According to r2SCAN+rVV10, PdBrCl (P2$_{1}$/m) has a net moment of 0.00 μB/atom.
According to DFT-PBE, Cu$_{2}$MgS$_{2}$ (P$\bar{3}$m1) has a density of 4.53 g/cm³, an energy above competing phases of 63 meV/atom and a cohesive energy of 3.54 eV/atom.
According to DFT-PBE, Cs$_{2}$SiTe$_{3}$ (C2/m) has a density of 3.38 g/cm³, an energy above competing phases of 58 meV/atom and a cohesive energy of 2.86 eV/atom.
As measured, Ag3PO4 (P-43n) has a volume of 13.68 Å³/atom (diffraction). At the DFT-r2SCAN level, trisilver phosphate (P$\bar{4}$3n) shows a volume of 13.6 Å³/atom.